| Formula | Space group | Case | Theory | Remark | Result | lab value |
|---|---|---|---|---|---|---|
| SiCO4 | P2_1 | - | PET-MAD-S 1.6 (machine-learned potential) | - | V/N 10.5 Å^3/atom | - |
| TlBiOSe | P4/mmm | - | SevenNet-l3i5 (machine-learned potential) | - | C44 12.87 GPa; νH 0.371 | - |
| ordered Ge0.2Si0.8 | R3m | -2.25% uniaxial strain along [11-20] | Tersoff (force field) | - | strain energy per atom 4.563 meV per atom; uniaxial stress (tension positive) -3.120 GPa | - |
| Fe3PtNi | P4mm | - | GGA-PBEsol | doubtful | near-Fermi-level density of states (DOS, window half-width ≈ 0.2 eV) 0.821 states/eV per atom | - |
| Au8O3S | P-42m | - | GGA-PBEsol | - | V/N 18.5 Å^3/atom | - |
| WNi3GeSi3 | Pm | - | MACE-MPA-0 (machine-learned potential) | doubtful: it relaxed to a cell whose proportions differ from the given one's by over 8%; without LO-TO splitting | maximum zone-center phonon frequency (no LO-TO splitting) 371 1/cm | - |
| ordered Sc0.625In0.375N | Pmm2 | +0.8% uniaxial strain along [010] | r²SCAN | doubtful | direction-averaged hole mass mh (harmonic mean) 0.660 m_e | - |
| ordered Mg0.5Zn0.5O | Pmn2_1 | on the lattice of CdZnO2 | r²SCAN | - | calculated minimum direct band gap 1.833 eV | Mg0.5Zn0.5O (alloy, P63mc): band gap = 4.5 eV (film) |
| ZnIn2Se4 | I-4 | +2% biaxial strain in the (001) plane, other dimensions held | GGA-PBE | - | strain energy per atom 4.346 meV per atom; average in-plane normal stress (+ tensile, − compressive) 1.171 GPa | - |
| LiCo2O4 | Imma | - | r²SCAN | not the ground state | magnetic moment per atom 0.71 μB per atom | - |
| Ag2CuSn | P3m1 | - | SevenNet-0 (machine-learned potential) | without LO-TO splitting | maximum zone-center phonon frequency (no LO-TO splitting) 169 1/cm | - |
| Li2CrSe2 | P-4m2 | - | WC | - | near-Fermi-level density of states (DOS, window half-width ≈ 0.2 eV) 0.413 states/eV per atom; spin polarisation of the electronic states near the Fermi level 100 %; largest single-site spin moment (m_max) 3.426 μB | - |
| ThCr2B6 | Immm | - | r²SCAN | - | lattice constant a 3.106 Å; b 6.554 Å; unit cell dimension c 8.341 Å; density 7.841 g/cm3; mean NN distance 1.956 Å; minimum first-shell coordination distance d_min of Th 2.821 Å | a = 3.158, b = 6.591, c = 8.364 Å (diffraction, on the paper's own axes) |
| fluorite-type CoSi2 | Fm-3m | - | LDA | doubtful: it includes the strain energy of another functional's geometry | ΔE (vs. Cmce phase) -31.41 meV per atom | - |
| Ni3Cu2Al5 | P4/mmm | -3% uniaxial strain along [110] | SCAN | - | calculated E_gap 0.00 eV | - |
| titanium orthosilicate | C2 | - | GGA-PBEsol | - | minimum first-shell coordination distance d_min of Ti 1.798 Å; maximum first-shell bond length around titanium 1.803 Å | - |
| AuScTe2 | R3m | - | PET-OMat-S (machine-learned potential) | without LO-TO splitting | maximum zone-center phonon frequency (no LO-TO splitting) 263 1/cm | - |
| In4LiF5 | R-3m | - | SevenNet-0 (machine-learned potential) | without LO-TO splitting | maximum zone-center phonon frequency (no LO-TO splitting) 310 1/cm | - |
| YScAlN3 | P3m1 | - | PET-OMAD-S (machine-learned potential) | - | V/N 11.2 Å^3/atom | - |
| perovskite caesium cadmium fluoride | - | - | PBE0@PBE | - | calculated E_gap 6.16 eV | - |
| potassium metaniobate | Pm-3m | - | optB88-vdW | - | V/N 13.0 Å^3/atom | KNbO3 (P4mm): volume = 12.98 Å³/atom (diffraction) |
| SrHfP2 | R-3m | at 2 GPa | LDA | - | V/N 20.9 Å^3/atom | - |
| LaPd2Sb2 | P4/nmm | - | GGA-PBEsol | - | V/N 22.3 Å^3/atom | - |
| paraelectric lithium metaniobate | - | -3% biaxial strain in the (0001) plane | GGA-PBEsol | - | calculated minimum direct band gap 2.776 eV | unstrained LiNbO3 (R3c): smallest direct gap = 3.9 eV (single crystal, 298 K, direct transition) |
| ordered GaSe0.5S0.5 | - | isolated sheet | r²SCAN | doubtful | EA 3.69 eV | - |
| ferrosoferric oxide | Fd-3m | at 8 GPa | SevenNet-l3i5 (machine-learned potential) | - | V/N 10.5 Å^3/atom | Fe3O4 (Fd-3m) at ambient pressure: volume = 10.58 Å³/atom (293 K, diffraction) |
| YPb2BiO6 | Fm-3m | - | PW91 | - | calculated E_gap 1.94 eV | - |
| Mg2ScPO2 | I4/mmm | at 8 GPa | r2SCAN+rVV10 | - | near-Fermi-level density of states (DOS, window half-width ≈ 0.2 eV) 0.015 states/eV per atom | - |
| Al3PAsSb | Cm | - | GGA-PBEsol | doubtful | direction-averaged hole mass mh (harmonic mean) 0.401 m_e | - |
| Nb3Mo3AgAl | Pmm2 | -1.2% uniaxial strain along [010] | PET-OMat-S (machine-learned potential) | - | strain energy per atom 1.619 meV per atom; uniaxial stress (tension positive) -2.564 GPa | - |
| Li2FeCoO4 | P2/m | - | GGA-PBEsol | - | E_f -1.53 eV per atom | - |
| NbP | I41md | - | GGA-PBEsol | without LO-TO splitting | maximum zone-center phonon frequency (no LO-TO splitting) 391 1/cm | highest zone-centre phonon = 389.2 cm⁻¹ (non-centrosymmetric body-centred tetragonal (NbAs type), single crystal, 300 K, polarized micro-Raman) |